DFT results

Compound; Space group; System; Theory; Result; experiment
BaPbO3; Imma; -1% uniaxial strain along [100]; r²SCAN; mean atomic volume 15.8 Å³ per atom; unstrained BaPbO3 (Imma): volume = 15.44 Å³/atom (diffraction)
CsVO2; Cmce; -; r²SCAN; largest on-site spin moment 1.840 μB; -